Simulation summary

Ti3NbAl4 [Pm, No. 6] was studied in r²SCAN, where its volume equals 16.2 Å³/atom.

Within PET-OMat-S (machine-learned potential), Zr2MoAu [Fm-3m, No. 225] is found to have a volume of 19.2 Å³/atom.

Within HISS, FeRhCu4 [Amm2] is found to have a volume of 12.7 Å³/atom.

In3Al3Sb5As [P3m1, No. 156] was studied in PET-OMAD-S (machine-learned potential), where its volume equals 30.7 Å³/atom.

Within GGA-PBEsol, TaTi2SiC4 [P3m1, No. 156] (at 4.5 GPa) is found to have a volume of 12.1 Å³/atom.

Within r²SCAN, Li2MgHgBi2 [P-4m2, No. 115] is found to have a volume of 26.6 Å³/atom.

Zr3S5Te [P3m1] (at 3 GPa) was studied in HSE06+D3(BJ), where its volume equals 21.2 Å³/atom.

ReAlSi [I4mm, No. 107] was studied in GGA-PBEsol, where its volume equals 13.4 Å³/atom.

Within PET-MAD-S 1.6 (machine-learned potential), Mg3Hf3NiPd5 [Cmm2, No. 35] is found to have a volume of 17.2 Å³/atom.

Sc4BSe3 [Cmmm, No. 65] was studied in HSE06, where its volume equals 19.0 Å³/atom.

VRuNi [P-6m2, No. 187] was studied in r2SCAN+rVV10, where its volume equals 12.3 Å³/atom.

zinc-blende boron monophosphide [F-43m, No. 216] (+2% uniaxial strain along [110]) was studied in BLYP, where its volume equals 12.3 Å³/atom. Experimentally, unstrained BP (F-43m) has a volume of 11.77 Å³/atom (diffraction).